Simulation summary

formula  space group  theory  volume [Å³/atom]  observed
cubic Al3Cu  No. 221  PET-OMat-S (machine-learned potential)  15.0  -
trigonal copper(I) iodide  No. 156  PET-MAD-S 1.6+D3(BJ) (machine-learned potential)  25.9  CuI (F-43m): volume = 29.08 Å³/atom (diffraction)
alpha-iron  -  DFT-PBEsol  11.0  volume = 11.73 Å³/atom (diffraction)
hexagonal RbAu5  No. 191  SevenNet-0 (machine-learned potential)  23.1  volume = 21.29 Å³/atom (diffraction)